Calculated properties

AlOCl (Pmmn, no. 59)
functional: revPBE
remark: it relaxed far from the starting structure
volume: 19.9 Å³ per atom
experiment: volume 16.71 Å³/atom (diffraction)